First-principles data

We ran r²SCAN on Re1 Tc1 Zn1 in P-3m1, trigonal (spin-restricted) and found that its mean atomic volume is 14.4 Å^3/atom.
When H1 Ra2 in P3m1, trigonal is calculated with r²SCAN+rVV10, the crystal density is 5.56 g/cm^3, the ΔE vs. competing phases is 44 meV/atom, the crystal binding energy relative to isolated atoms is 2.13 eV per atom and the electronic DOS g(EF) is 0.42 per eV per atom.
When Ca1 Li2 O2 in P-3m1, trigonal is calculated with a fit to the RPA's screening (on r²SCAN's bands), the inverse range of the dielectric screening is 1.42 Å⁻¹.
When Au1 Li2 Na1 in Fm-3m, cubic is calculated with r²SCAN, from the optical spectrum, the free-carrier plasma energy is 5.71 eV.
We ran GGA-PBEsol on LiYSb2 in P4/nmm and found that its line resistivity at 8 nm linewidth and 300 K (square cross-section) is 46.9 μΩ·cm.
When ThTiBr4Cl4 in I-4 is calculated with r²SCAN+rVV10, the mean atomic volume is 31.1 Å^3/atom.
When Be1 Si1 Sr1 in P-6m2, hexagonal is calculated with r²SCAN+rVV10, the crystal density is 3.22 g/cm^3, the ΔE vs. competing phases is 55 meV/atom, the crystal binding energy relative to isolated atoms is 3.88 eV per atom and the electronic DOS g(EF) is 0.32 per eV per atom.
When Al1 B2 Bi1 S6 in P1, triclinic is calculated with r²SCAN, the ε∞ is 5.13.
When Nb1 O6 Sb1 Ti1 in Cc, monoclinic is calculated with r²SCAN, the crystal density is 5.35 g/cm^3, the ΔE vs. competing phases is 10 meV/atom and the crystal binding energy relative to isolated atoms is 6.05 eV per atom.
We ran r²SCAN on CdUO4 in Cmmm and found that its r2SCAN-calculated ε_inf is 4.86.
We ran DD-r²SCANH with spin-orbit coupling on strontium germanate in P63/mmc, hexagonal and found that its computed band gap is 5.39 eV. In the lab, SrGeO3 (cubic perovskite, Pm-3m) shows a band gap of 2.7 eV.
We ran r²SCAN on ThMo2B6 in Immm and found that its phonon-limited resistivity at room temperature along the most conductive direction (r2SCAN) is 14.66 μΩ·cm, its resistivity anisotropy ρ_max/ρ_min (r2SCAN) is 1.35, its Ziman resistivity ρe-ph at T = 77 K (r²SCAN) is 1.31 μΩ·cm, its phonon-limited (1/ρ)(dρ/dT) at room temperature from r2SCAN is 0.474 % per K, its τ_Drude(300 K) is 25.0 fs and its intraband plasma energy at the r2SCAN level is 3.45 eV.
We ran r²SCAN+rVV10 on rhombohedral cesium germanium iodide and found that its computed Kane energy parameter of the lowest vertical band-to-band transition is 3.33 eV and its computed absorption onset offset E_onset − Eg is 0.18 eV.
We ran r²SCAN+rVV10 with independent particles and HSE06's gap, at 589 nm on cubic Sc2O3 in Ia-3 (gap: HSE06, wavelength: 589, thickness: 500) and found that its sub-direct-gap refractive index n(589 nm) is 2.02 and its birefringence Δn at 589 nm for a photon energy below the direct gap is 0.000.
We ran r²SCAN+D4 on Bi1 I1 O6 Th1 in P21/c, monoclinic (remark: without LO-TO splitting) and found that its highest-frequency Γ mode without LO–TO splitting is 782 cm-1.
When Cs1 Cu3 S3 in P-62m, hexagonal is calculated with r²SCAN+rVV10, the crystal density is 3.20 g/cm^3, the ΔE vs. competing phases is 181 meV/atom, the crystal binding energy relative to isolated atoms is 3.64 eV per atom and the electronic DOS g(EF) is 0.48 per eV per atom.